Computed values

Formula	Space group	Case	Functional	Atomic volume [Å3/atom]	measured
NbCu	#10	-	AM05	14.6	-
AgAlO2	#122	-	PET-OMAD-S (machine-learned potential)	12.6	AgAlO2 (P63/mmc): volume = 11.09 Å³/atom (diffraction)
LaYRu2Co2B4	#21	-	optPBE-vdW	14.1	-
Pt2Ag	#164	-	DFT-HSE06	15.7	-
ScAu4	#87	-	DFT-PBEsol	17.2	-
CdZn5S4Se2	#156	P = 0.5 GPa	DFT-PBEsol	21.0	-
PbSi3C3Sn	#6	biaxial ε∥ = -2%, (001) plane	DFT-HSE06	15.3	-
rhombohedral Ni3C	-	-	rMS-RPBEl	9.7	-
NbSi	#63	-	DFT-PBEsol	15.1	-
SnSi2Ge3	Cm	-1% biaxial strain in the (001) plane	DFT-HSE06	23.3	-
HfPb2SiO8	#119	-	DFT (LDA)	12.5	-
MoGaN2	#156	-	DFT (LDA)	11.3	-
Ba2LiO3	#71	-	DFT-HSE06	17.1	-
KSbTe2	P4mm	-	sX-LDA	36.9	-
InGaNAs	#31	-	PET-OMat-S (machine-learned potential)	19.4	-
hexagonal HfB2	-	-	rSCAN	9.9	volume = 9.90 Å³/atom (diffraction)